Simulation summary

PBE0 run on Ra2LuNbO6 in Fm-3m finished: computed minimum direct band gap = 5.36 eV, density = 8.96 g/cm3
DFT (r2SCAN) run on hexagonal calcium metaborate in P6/mcc, No. 192 finished: volume per atom = 26.6 Å^3/atom; vs experiment: CaB2O4 (Pccn): volume 10.35 Å³/atom (diffraction)
DFT (r2SCAN) run on rhombohedral BBeNZr2 in R3m, No. 160 finished: K0 = 211 GPa
Boltzmann equation in PET-OMat, on a structure that the potential relaxed and DFT didn't run on triclinic NiO2Rb in P-1, No. 2, temperature: 300 finished: mean lattice thermal conductivity κL at 300 K (BTE, machine learning potential) = 2.95 W/mK, average isotopically pure lattice thermal conductivity at 300 K (BTE, machine-learning potential) = 3.02 W/mK, mean relative phonon linewidth at 300 K (BTE, machine-learning potential) = 2.60 %, off-diagonal fraction κOD/κL at 300 K (phonon Boltzmann transport, MLFF) = 23.35 %, MLIP-BTE ratio of four-phonon to total scattering for heat-conducting modes at T = 300 K = 9.4 %, κ-weighted median phonon MFP (MLIP, BTE, 300 K) = 7.0 nm
DFT (r2SCAN) run on orthorhombic aluminum sulfide in Pnma, No. 62 finished: LTC in the direction of easiest heat flow at 300 K from the phonon Boltzmann equation at the r2SCAN level = 15.11 W/mK
DFT (r2SCAN) run on LiSc6B8N3 in P-3m1 finished: density = 3.63 g/cm3, decomposition energy (negative if stable) = 77 meV atom⁻¹, cohesive energy Ec = 6.12 eV atom⁻¹, density of states at the Fermi level = 0.25 per eV per atom
r2SCAN+U+rVV10 run on CdNiO3 in R-3 finished: K0 = 181 GPa
DFT (r2SCAN) run on Lu2Ir5InB2 in Cmmm finished: K0 = 203 GPa